DFT results

According to HSE, an orthorhombic Ga2GeO5(001) slab (Cmcm, no. 63) (14.4 Å film) has a calculated smallest direct gap of 4.278 eV.
According to DFT-LDA, tetragonal Fe6CoPt (P4/mmm, no. 123) has a density of states within about 0.4 eV of the Fermi level of 0.710 states/eV per atom, a spin polarisation near the Fermi level of -43.67 % and a largest spin moment on one atom of 2.788 μB.
At the HISS level, a substitutional Ni impurity at the S site in monoclinic sulfur trioxide (SO3) (P21/c, no. 14) (1 in 8) shows a calculated widest gap near the Fermi level of 3.694 eV, a calculated gap between filled and empty levels of 2.890 eV, a net spin moment of the cell of 2 μB and a largest spin moment on one atom of 0.961 μB.
At the r²SCAN level, a substitutional Li impurity at the Zn site in tetragonal TiCu4ZnAl2 (P4/mmm, no. 123) (1 in 4) shows a lattice constant a of 4.209 Å, a lattice constant c of 5.918 Å, a mean distance from the doped site to its 12 nearest neighbours of 2.700 Å and a change in volume per atom of -0.343 %.
According to sX-LDA, a monoclinic AgAs2(001) slab (P21/c, no. 14) (15.4 Å film) has a calculated smallest direct gap of 0.620 eV.
According to r²SCAN, the (10-10) surface of TiCrAs (P-62m) (5.7 Å film) (remark: doubtful) has a density of states within about 0.2 eV of the Fermi level of 0.461 states/eV per atom, a spin polarisation near the Fermi level of -26.51 % and a largest spin moment on one atom of 2.992 μB.
At the DFT-LDA level, a rhombohedral Ba2SrAg(11-20) slab (R3m, no. 160) (6.8 Å film) shows a calculated band gap of 0.0 eV.
According to r²SCAN, neutral antisite Fe on the Cu sublattice in quadruple perovskite SrFe4Cu3O12 (Im-3, no. 204) (40-atom cell, from the pure elements) (remark: doubtful) has a defect formation energy of -1.7 eV.
At the rev-vdW-DF2 level, a tetragonal PdPb2(100) slab (I4/mcm, no. 140) (17.2 Å film) shows a work function of 3.9 eV.
According to r2SCAN+SOC, a neutral Pd vacancy (site 1 of 5) in ZrPd14Au (P4/mmm) (32-atom cell, from the pure elements) (remark: doubtful: it includes the strain energy of another functional's geometry) has a defect formation energy of 1.7 eV.
According to GGA-PBEsol, a substitutional Co impurity at the Mn site in G-phase MnAl12 (1 in 4) has a density of states within about 0.4 eV of the Fermi level of 0.311 states/eV per atom.
At the HSE06+D3(BJ) level, 1T-VS2 (P-3m1) (remark: doubtful) shows a calculated band gap of 0.4 eV.
At the SCAN+rVV10 level, tetragonal Tl2VCl5F (I4mm, no. 107) shows a net moment of 0.1 μB/atom.
According to rMS-RPBEl, HfRhPtZn (I-4m2) has a density of states within about 0.4 eV of the Fermi level of 0.286 states/eV per atom.
At the HSE level, beta-MoNi4 shows a bulk modulus of 245 GPa.
According to TASK, a tetragonal CoIn2(101) slab (I4/mcm, no. 140) (8.4 Å film) has a work function of 4.1 eV.
According to HSE, a neutral vacancy on the Se sublattice in monoclinic La4As3Se (P2/c, no. 13) (32-atom cell) has a density of states within about 0.4 eV of the Fermi level of 0.296 states/eV per atom.
At the PBEsol+U+D3(BJ) level, Na2UO4 (Pbam) shows a volume of 13 Å³/atom. Experimentally, Na2UO4 (Pccn) has a volume of 14.49 Å³/atom (diffraction).
At the r²SCAN level, monoclinic Zr8C4O3 (C2/m, no. 12) shows a lattice constant a of 9.281 Å, a lattice constant b of 9.334 Å and a lattice constant c of 6.559 Å.
According to HSEsol, Mg substituting for W in hexagonal WC (P-6m2) (4.17% Mg) has a density of states within about 0.4 eV of the Fermi level of 0.167 states/eV per atom.
At the GGA-PBEsol level, a substitutional Ni impurity at the Ir site in tetragonal FeIr2Zn (P4/mmm, no. 123) (1 in 16) shows a density of states within about 0.4 eV of the Fermi level of 0.889 states/eV per atom, a net spin moment of the cell of 0.000 μB and a largest spin moment on one atom of 2.240 μB.
According to r2SCAN+SOC, hexagonal CaMgIn (P-62m, no. 189) (remark: doubtful: it includes the strain energy of another functional's geometry) has an energy of formation of -0.4 eV/atom.
At the HSE level, a substitutional As impurity at the Sb site (next to 3 Ga and 1 In) in triclinic InGa3PSb3 (P1, no. 1) (1 in 12) (remark: doubtful: it includes the strain energy of another functional's geometry) shows a substitution energy of -0.5 eV.
According to GGA-PBEsol, a monoclinic ordered Rb0.2Na0.8I(010) slab (C2/m, no. 12) (4.6 Å film) has an electron affinity of 2.1 eV.